DFT-HSE06 run on ScPS2Se2 (P1, #1) (remark: without LO-TO splitting) finished: highest phonon wavenumber at q = 0 (without LO–TO splitting) = 584 cm^-1
PET-OMAD-S (machine-learned potential) run on Sr-Pt-Sn compound SrPt4Sn (F-43m, #216) finished: bulk modulus K = 145 GPa
r2SCAN+D3(BJ) run on InSbSeTe2 (R-3m), R-3m order with 0% unlike pairs (remark: doubtful) finished: DOS within ~0.4 eV of E_F = 0.290 states/eV per atom
DFT-PBEsol run on Pt-Mn compound Pt5Mn (P4/mmm, #123) (remark: not the ground state) finished: lowest Γ-point phonon frequency excluding acoustic modes (imaginary reported as negative) = 51.10 cm^-1
r2SCAN+SOC run on Ti-Ta-Sn compound Ti2TaSn (P42/mmc, #131), biaxially strained by -2% in the (001) plane finished: DOS within ~0.2 eV of E_F = 1.469 states/eV per atom, strain energy per atom = 13.14 meV/atom, mean in-plane stress σ_∥ (positive = tensile) = -6.046 GPa
MACE-MPA-0 (machine-learned potential) run on Mg5Zr3 (I4/mmm), -4.5% biaxial strain in the (001) plane finished: mean atomic volume = 21.3 Å3/atom
DFT (LDA) run on ZnSbAs (P3m1, #156), (0001) biaxial strain, ε_∥ = -4.5%, ε_⊥ = 0 finished: theoretical band gap = 0.00 eV
rev-vdW-DF2 run on Ag2WBr6 (R-3) finished: reflectance at 589 nm = 14.38 %, refractive index at 589 nm = 2.046, extinction coefficient at 589 nm = 0.529, refractive index at 193 nm = 2.260, extinction coefficient at 193 nm = 1.270
SevenNet-0 (machine-learned potential) run on PbInAsSe (R3m, #160), at the lattice parameters of CdInAsSe finished: C11 = 45.14 GPa, C12 = 63.53 GPa, C13 = 59.09 GPa, C33 = 55.65 GPa, C44 = -28.07 GPa
DFT-HSE06 run on LiYbTe2 (lithium ytterbium telluride) (Fd-3m, #227) finished: density ρ = 6.548 g cm⁻³, nearest-neighbor distance averaged over all atoms = 3.020 Å, a-axis lattice constant = 12.09 Å
HISS run on Mo-Al compound Mo2Al3 (I4/mmm, #139), biaxially strained by +1.2% in the (001) plane finished: theoretical band gap = 0.00 eV
DFT-HSE06 run on InGa2AlP4 (I-4) finished: mean atomic volume = 21.6 Å3/atom
SCAN run on AuSbTe (C2/m, #12) finished: DOS within ~0.2 eV of E_F = 0.270 states/eV per atom
DFT-PBEsol run on Hf3Ge4 (Cmcm) finished: mean atomic volume = 17.9 Å3/atom
PET-OMat-S (machine-learned potential) run on Cr2FeGaN (P4/mmm) finished: VRH shear modulus G = 98.96 GPa, VRH Young's modulus = 244.7 GPa, C11 = 325.1 GPa, C12 = 28.10 GPa, C13 = 89.32 GPa, C33 = 336.2 GPa
DFT-r2SCAN run on FeNi9Cu2 (P4/mmm) finished: DOS within ~0.4 eV of E_F = 0.890 states/eV per atom, spin polarization around the Fermi energy = -62.31 %, largest atomic spin magnetic moment = 3.082 Bohr magnetons
DFT-HSE06 run on Ti4AlC2O (P-6m2, #187), at the lattice parameters of Ti4GaC2O finished: bulk modulus K = 194 GPa
DFT-HSE06 run on Ce-Ni-In compound CeNi2In (Fm-3m, #225) finished: DOS within ~0.2 eV of E_F = 0.794 states/eV per atom, mean Fermi speed = 4.814 10⁵ m/s
DFT (LDA) run on Hf2Al2C (hafnium aluminum carbide) (R-3m, #166) finished: DOS within ~0.2 eV of E_F = 0.580 states/eV per atom
DD-r2SCANH run on Ga3AlP2As2 (Fmm2, #42), biaxially strained by +1% in the (100) plane finished: theoretical direct band gap = 2.091 eV
rev-vdW-DF2 run on ikunolite (Bi4S3) (R-3m, #166) finished: mean atomic volume = 28.3 Å3/atom [measured: volume = 27.83 Å³/atom (diffraction)]
DFT-r2SCAN run on Ni-Pt-Cu compound Ni3PtCu (R3m, #160), at 2.5 GPa finished: mean atomic volume = 11.9 Å3/atom
DFT-HSE06 run on Li4CuBr5 (lithium copper bromide) (R3m, #160), -1% axial strain in the [11-20] direction finished: theoretical direct band gap = 3.359 eV, strain energy per atom = -0.132 meV/atom, uniaxial tensile stress (negative in compression) = -0.214 GPa
DFT-PBEsol run on Hf4TaC5 (I4/m) finished: mean atomic volume = 11.9 Å3/atom